Calculated properties

Formula & Space group & System & Functional & Remark & Result & experiment \\
\hline
InIr$_2$Zr & I4/mmm & - & r2SCAN & doubtful & intraband plasma frequency ω$_p$ (isotropic average) 5.245 eV; ħω_p,ab 2.265 eV; (ρλ)_avg over directions 15.83 10⁻¹⁶ Ω m²; resistivity–mean free path product in the basal plane 74.58 10⁻¹⁶ Ω m² & - \\
Ca2Zn4AlGa3 & C222 & - & PET-OMAD-S (machine-learned potential) & - & cell volume per atom 18.4 Å3/atom & - \\
PbSnSi$_2$O$_8$ & Cmmm & - & SCAN & - & average electron effective mass 0.24 m₀ & - \\
Cd$_4$As$_5$P$_3$ & P2 & - & PBEsol & - & cell volume per atom 23.5 Å3/atom & - \\
KGaTe2 & I4/mcm & - & PET-OMAD-S (machine-learned potential) & - & bulk elastic modulus 21 GPa & - \\
Sn$_2$Li$_2$NaCsS$_4$ & Cm & - & r2SCAN & - & frequency of the lowest Γ-point optical mode (negative values denote imaginary frequencies) 14.25 1/cm; average high-frequency dielectric constant 4.582; isotropically averaged refractive index n(λ → ∞) 2.140 & - \\
GaRuTi & Imma & - & PET-OMat-S (machine-learned potential) & without LO-TO splitting & maximum zone-center phonon frequency (no LO-TO splitting) 372 1/cm & - \\
KRbMgZn2Se4 & Cm & - & r2SCAN & - & cell parameter a 15.73 angstrom; length of lattice vector b 3.999 angstrom; unit-cell edge length c 7.816 angstrom; mass per unit volume 4.236 g cm⁻³; average nearest-neighbor distance 2.686 angstrom; lattice angle β of the conventional cell 108.3 degrees & - \\
HgCd$_3$S$_4$ & Amm2 & - & HSE06 & - & theoretical band gap 1.61 eV & - \\
HfZrB4 & Pmmm & - & rSCAN & - & near-Fermi-level density of states (DOS, window half-width ≈ 0.2 eV) 0.090 states/eV per atom & - \\
Ti3MoN4 & P-6m2 & - & r2SCAN & - & enthalpy of formation -1.40 eV per atom & - \\
Co7Ga & Fm-3m & - & HSE12 & doubtful: the cell isn't fully relaxed & theoretical band gap 0.00 eV & - \\
Ga$_2$AlNAs$_2$ & Imm2 & +2.25% uniaxial deformation along [100] & r2SCAN & without LO-TO splitting & maximum zone-center phonon frequency (no LO-TO splitting) 461 1/cm & - \\
Mg4SSeTe2 & P3m1 & - & PBEsol & - & cell volume per atom 28.6 Å3/atom & - \\
PtSnS$_2$Se$_2$ & P$\bar{3}$m1 & -1% (0001) biaxial strain & HSE06+D3(BJ) & - & theoretical band gap 0.70 eV & - \\
Ba2TiPtO6 & Fm-3m & - & r2SCAN & - & enthalpy of formation -2.60 eV per atom & - \\
1T-HfSe$_2$ & - & -0.75% (0001) biaxial strain & r2SCAN+D3(BJ) & doubtful: two programs disagree under rev-vdW-DF2 & theoretical band gap 0.70 eV & unstrained HfSe2 (CdI2 type, P-3m1): band gap 1.13 eV (indirect, optical absorption) \\
CdMg$_3$Se$_4$ & P$\bar{4}$3m & - & r2SCAN+rVV10 & - & cell volume per atom 26.6 Å3/atom & - \\
HgCd$_7$Se$_8$ & P3m1 & constrained to the Cd$_7$HgS$_8$ lattice & DD-PBE0 & - & theoretical band gap 1.36 eV & - \\
AlInCu$_2$Se$_4$ & I$\bar{4}$ & +1.5% (001) biaxial strain & HSE06 & - & theoretical band gap 1.45 eV & - \\
In$_5$Sr & F$\bar{4}$3m & - & HSE06 & doubtful: it includes the strain energy of another functional's geometry & enthalpy of formation -0.18 eV per atom & - \\
Ag3In2Ge & P6/mmm & - & MACE-MPA-0 (machine-learned potential) & - & single-crystal elastic constant C44 11.40 GPa; isotropic Poisson ratio (VRH) 0.359; longitudinal wave velocity of the polycrystalline aggregate 3.095 km/s; aggregate shear-wave velocity V$_S$ 1.451 km/s; Debye temperature from elastic constants 170.9 K & - \\
AlSc$_2$N$_3$ & Immm & -1% uniaxial deformation along [001] & HSE06 & - & cell volume per atom 10.3 Å3/atom & - \\
pyrite-type SiO$_2$ & Pa$\bar{3}$ & at 3 GPa & non-SCC DFTB (tight binding) & - & cell volume per atom 6.9 Å3/atom & SiO2 (P3221) at ambient pressure: volume 12.54 Å³/atom (diffraction) \\